First-principles data

SiGe in R$\bar{3}$m, rhombohedral, +3% biaxial strain in the (11-20) plane by PBEsol → energy relative to the unstrained cell 21.02 meV/atom, mean in-plane stress, positive in tension 5.026 GPa
SnHf$_{2}$Se$_{4}$Te$_{2}$ in P3m1, trigonal by rVV10 (remark: without LO-TO splitting) → top optical phonon 208 cm⁻¹
Sr-Mg-Pd-Zn compound SrMgPdZn in R3m, rhombohedral by AM05 → density of states within about 0.2 eV of the Fermi level 0.525 states/eV per atom, mean Fermi velocity 6.237 10⁵ m/s
HfTa2V3N6 in P-6m2 by optB86b-vdW → theoretical band gap 0.0 eV
HfZrSe2Te2 in C2/m, -2.4% biaxial strain in the (100) plane by r2SCAN+rVV10 → volume 28 Å³ per atom
InAl4N5 in Imm2 by BLYP+D3 → theoretical band gap 2.5 eV [measured: Al0.8In0.2N (alloy, P63mc): band gap = 4.24 eV (film, along c, 300 K, spectroscopic ellipsometry)]
Ni2AuIn in P4/mmm by PBEsol → energy of formation -0.1 eV per atom
Mg$_{3}$HgO$_{4}$ (magnesium mercury oxide) in P$\bar{4}$3m, cubic by r²SCAN → energy of formation -2.2 eV per atom
Zr$_{6}$GaSi (zirconium gallium silicide) in Pm$\bar{3}$, cubic, on the lattice of Nb6GaSi by PBEsol → mean distance to the nearest neighbour 2.615 Å, mean distance from the Zr site to its 14 nearest neighbours 2.959 Å
Tl$_{2}$BaSn$_{2}$Te$_{4}$ (thallium barium tin telluride) in C2/m, monoclinic, +1.5% uniaxial strain along [010] by r2SCAN+rVV10 → volume 36 Å³ per atom
MnSb$_{2}$ (manganese antimonide) in I4/mcm, tetragonal by r2SCAN+SOC → density of states within about 0.2 eV of the Fermi level 0.476 states/eV per atom, largest spin moment on one atom 3.758 μB, largest orbital moment on one atom, in size 0.026 μB [measured: MnSb2 (Pnnm): ordered moment = 2.7 μB (for Mn, 4 K, powder neutron diffraction)]
Cu$_{2}$ZnHfSe$_{4}$ (copper zinc hafnium selenide) in I$\bar{4}$, tetragonal by PBEsol → hole mass (harmonic mean over directions) 0.639 m_e, shear modulus (Hill average) 15.95 GPa, Young's modulus (Hill average) 44.49 GPa, elastic constant C11 85.01 GPa, elastic constant C12 61.75 GPa